First-principles data

| Formula | Space group | System | Method | Remark | Result | measured |
|---|---|---|---|---|---|---|
| Cr4AgZnTe8 | F-43m | - | r2SCAN+rVV10 | doubtful: it includes the strain energy of another functional's geometry | formation energy -0.42 eV per atom | - |
| PdNiCuIn$_{2}$ | P3m1, No. 156 | neutral $\mathrm{V_{Ni}}$ center, 30-atom cell, from the pure elements | r2SCAN | - | formation energy -0.06 eV | - |
| Sc$_{3}$SiC | Pm-3m, No. 221 | - | PBEsol | - | density of states N(E) averaged over approximately E$_{F}$ ± 0.4 eV 0.429 states/eV per atom | - |
| LaYAgAl | F-43m, No. 216 | (110) face, 10.4 Å film | r2SCAN+rVV10 | doubtful: it includes the strain energy of another functional's geometry | E$_{surf}$ 1.10 J m-2 | - |
| Zr$_{2}$In$_{9}$ | P-3, No. 147 | neutral $\mathrm{V_{In}}$ center (10-fold site), 33-atom cell | LDA | - | density of states N(E) averaged over approximately E$_{F}$ ± 0.4 eV 0.433 states/eV per atom | - |
| Hf$_{3}$Si$_{2}$ | P4/mbm, No. 127 | $\mathrm{Bi_{Si}}$ center, 1 in 12 | HSE06 | - | density of states N(E) averaged over approximately E$_{F}$ ± 0.4 eV 0.469 states/eV per atom | - |
| BaAgP | P6$_{3}$/mmc, No. 194 | - | PBEsol | - | V/N 25.0 Å^3/atom | volume 25.76 Å³/atom (diffraction) |
| scheelite-type lutetium vanadate | - | $\mathrm{Ge_{O}}$ center, 1 in 16 | WC | doubtful: differences from other cells or methods may come from unequal k-meshes, smearings or other settings | max. atomic spin moment m$_{s}$ 1.567 Bohr magnetons | - |
| CoNiSi | Pnma, No. 62 | (110) face, 4.4 Å film | HSE06 | - | density of states N(E) averaged over approximately E$_{F}$ ± 0.2 eV 0.215 states/eV per atom; spin polarization P close to the Fermi level 64.77 %; max. atomic spin moment m$_{s}$ 1.889 Bohr magnetons | - |
| CaCo2Si2N | I4/mmm | B substituting for N, 1 in 5 | r2SCAN | - | density of states N(E) averaged over approximately E$_{F}$ ± 0.4 eV 0.404 states/eV per atom | - |
| AuIn$_{2}$ | Fm-3m, No. 225 | $\mathrm{Mn_{Au}}$ center, 1 in 8 | HSE06 | doubtful: it includes the strain energy of another functional's geometry | substitution energy E$_{sub}$ 4.31 eV | - |
| Mg2Hf2CuAgZn2 | P-4m2 | - | r2SCAN-L | doubtful | density of states N(E) averaged over approximately E$_{F}$ ± 0.4 eV 0.371 states/eV per atom | - |
| stannite Cu2HgSnTe4 | - | - | PBEsol0 | - | computed largest gap near E$_{F}$ 1.159 eV; computed HOMO-LUMO gap 1.159 eV | - |
| Zr$_{2}$N$_{2}$Te | P6$_{3}$/mmc, No. 194 | (11-20) face, 7.3 Å film | PBEsol | - | ionization energy 5.00 eV | - |
| BaSr$_{2}$RhO$_{5}$ | Immm, No. 71 | $\mathrm{Bi_{Rh}}$ center, 1 in 4 | PBEsol | - | density of states N(E) averaged over approximately E$_{F}$ ± 0.4 eV 0.408 states/eV per atom; spin polarization P close to the Fermi level -17.24 %; net μ$_{spin}$ per cell 1.756 Bohr magnetons; max. atomic spin moment m$_{s}$ 0.369 Bohr magnetons | - |
| LaAgSeTe | R-3m, No. 166 | (11-20) face, 7.1 Å film | LDA | - | ionization energy 4.69 eV | - |
| A15 V$_{3}$Sn | - | $\mathrm{Mo_{V}}$ center, 8.33% Mo | r2SCAN | - | density of states N(E) averaged over approximately E$_{F}$ ± 0.4 eV 1.144 states/eV per atom | - |
| BSe | Fmm2 | sheet, 4 layers | rVV10 | doubtful | electron effective mass 0.33 m₀ | - |
| Mn$_{4}$CrO$_{8}$ | C2/m, No. 12 | $\mathrm{Ni_{Mn}}$ center (site 2 of 3), 1 in 8 | r2SCAN+rVV10 | not the ground state | substitution energy E$_{sub}$ 1.91 eV | - |
| SrZrO3 | C2/c | (001) surface, 5.5 Å film | HSE06 | - | computed lowest direct bandgap 4.806 eV | - |
| YScAu$_{2}$Ge$_{2}$ | P3m1, No. 156 | $\mathrm{Ni_{Au}}$ center (7-fold site), 1 in 8 | HSE06 | - | density of states N(E) averaged over approximately E$_{F}$ ± 0.4 eV 0.120 states/eV per atom | - |
| La$_{2}$CuZnSi$_{2}$ | P-6m2, No. 187 | neutral $\mathrm{Si_{Cu}}$ center, 24-atom cell | HSE06 | - | density of states N(E) averaged over approximately E$_{F}$ ± 0.4 eV 0.452 states/eV per atom | - |
| Au$_{3}$Ag$_{2}$In | Pmmn, No. 59 | neutral $\mathrm{Au_{Ag}}$ center, 24-atom cell, from the pure elements | PBEsol | - | formation energy -0.04 eV | - |
| chalcopyrite-type CuPN$_{2}$ | - | $\mathrm{Ir_{Cu}}$ center, 1 in 10 | r2SCAN | - | a-axis lattice constant 4.491 Å; lattice constant c 7.668 Å; average distance from the dopant site to its 4 nearest neighbors 2.137 Å; change in cell volume per atom 1.057 % | - |
| Al$_{2}$NP | Pmc2$_{1}$, No. 26 | $\mathrm{As_{N}}$ center, 1 in 16 | r2SCAN | - | a-axis lattice constant 3.498 Å; unit cell dimension b 6.092 Å; lattice constant c 5.673 Å; average distance from the dopant site to its 4 nearest neighbors 2.360 Å; change in cell volume per atom 2.466 % | - |
| SrMg$_{6}$Al$_{2}$ | P4/mmm, No. 123 | - | r2SCAN | - | a-axis lattice constant 4.616 Å; lattice constant c 10.28 Å | - |
| SrTaIr$_{2}$Al | I-4m2, No. 119 | $\mathrm{Zn_{Al}}$ center, 1 in 5 | LDA | - | density of states N(E) averaged over approximately E$_{F}$ ± 0.4 eV 0.702 states/eV per atom | - |
| Pt$_{5}$PdSe$_{12}$ | C2/m, No. 12 | $\mathrm{Br_{Se}}$ center (site 4 of 4), 1 in 24 | vdW-DF | - | density of states N(E) averaged over approximately E$_{F}$ ± 0.4 eV 0.212 states/eV per atom | - |
| CsAuSe$_{2}$S | C2/c, No. 15 | neutral $\mathrm{V_{Se}}$ center, 30-atom cell | HSE06 | - | computed largest gap near E$_{F}$ 2.102 eV; computed HOMO-LUMO gap 2.102 eV | - |
| MnFe$_{8}$ | I4/mmm, No. 139 | - | PBEsol | - | density of states N(E) averaged over approximately E$_{F}$ ± 0.2 eV 1.027 states/eV per atom; spin polarization P close to the Fermi level 45.45 %; max. atomic spin moment m$_{s}$ 2.114 Bohr magnetons | - |
| Sr$_{3}$GeN$_{3}$ | R-3, No. 148 | - | HSE06 | doubtful | computed largest gap near E$_{F}$ 0.871 eV | - |
| RuNi$_{2}$Cu$_{2}$ | R-3m, No. 166 | (11-20) face, 8.9 Å film | optB86b-vdW | doubtful: it includes the strain energy of another functional's geometry | E$_{surf}$ 2.47 J m-2 | - |